Simulation summary

MS-PBEl run on V₈Pd (I4/mmm) finished: atomic volume = 13.5 Å³/atom
HISS run on Zr₂CAs (P6₃/mmc) finished: atomic volume = 16.2 Å³/atom
HSE06 hybrid DFT run on Nb₂Al (I4/mmm) finished: atomic volume = 17.3 Å³/atom
r2SCAN meta-GGA run on Na₂BaSiTe₄ (I4̄2m) finished: atomic volume = 35.2 Å³/atom
r2SCAN meta-GGA run on PdAg₂F₆ (P3̄1m) finished: atomic volume = 14.2 Å³/atom
DFT-LDA run on TaRh₂Ni (P4/mmm) finished: atomic volume = 13.3 Å³/atom
SevenNet-l3i5 (machine-learned potential) run on HfCr₂SiC₄ (P3m1) finished: atomic volume = 11.3 Å³/atom
HSE06 hybrid DFT run on CsHS₃ (P2₁) finished: atomic volume = 29.6 Å³/atom
vdW-DF-cx run on Nb6RhPt (Pm-3) finished: atomic volume = 16.9 Å³/atom
PET-OMAD-S (machine-learned potential) run on GeSi₂ (Imma) finished: atomic volume = 20.8 Å³/atom
HSEsol run on In₃Al₂Ga₂SbAs₆ (Cm) finished: atomic volume = 25.3 Å³/atom
rVV10 run on VSn₃Se₈ (P2/m) finished: atomic volume = 25.5 Å³/atom
PBE0 run on BeZn₂SeTe₂ (P6₃mc) finished: atomic volume = 24.8 Å³/atom
GGA-PBEsol run on MgTe (P3m1) finished: atomic volume = 33.4 Å³/atom; vs lab value: MgTe (P63mc): volume 32.42 Å³/atom (diffraction)
GGA-PBEsol run on CsLiGeF₆ (P312) finished: atomic volume = 16.8 Å³/atom
PET-OMat-S (machine-learned potential) run on CsCd₂ (Imma) finished: atomic volume = 40.1 Å³/atom
HISS run on ZrPd₂In (Fm3̄m) finished: atomic volume = 17.7 Å³/atom
optB88-vdW run on BeHg3S4 (P-43m) finished: atomic volume = 23.1 Å³/atom
MACE-MPA-0 (machine-learned potential) run on Zr2Nb2CO3 (Cmmm) (remark: doubtful: it relaxed to a cell whose proportions differ from the given one's by over 8%) finished: atomic volume = 12.0 Å³/atom
r2SCAN meta-GGA run on HfTaNbC2 (C2) finished: atomic volume = 13.8 Å³/atom
r2SCAN meta-GGA run on HfTa₂Zr₃N₆ (P6̄m2) finished: atomic volume = 11.4 Å³/atom
optB88-vdW run on In₂Ga₂As₃Sb (P3m1) finished: atomic volume = 28.8 Å³/atom
optB88-vdW run on LiScCl4 (P2/m) finished: atomic volume = 22.8 Å³/atom
r²SCAN+D3(BJ)-ATM run on K₂LiAlH₆ (Fm3̄m) finished: atomic volume = 11.5 Å³/atom